Calculated properties

Calculations on HgZnAs4 (Pc) with HSE06 hybrid DFT yield a calculated least direct gap of 1.26 eV.

Calculations on ZrVP (P6̄2m) with r2SCAN meta-GGA yield a volume of 15.5 Å³ per atom. In the lab, ZrVP (Pnma) shows a volume of 15.39 Å³/atom (diffraction).